Calculated properties

WNi6Zn in P4/mmm (-1% biaxial strain in the (001) plane) was studied in r2SCAN meta-GGA, where its calculated VBM–CBM gap equals 0.0 eV. ilmenite-type ZnSnO3 in R-3 (+3.6% uniaxial strain along [0001]) was studied in HISS, where its calculated VBM–CBM gap equals 4.6 eV. Experiment gives unstrained ZnSnO3 (R-3) an optical gap of 3.7 eV (at an unstated temperature, by optical absorption).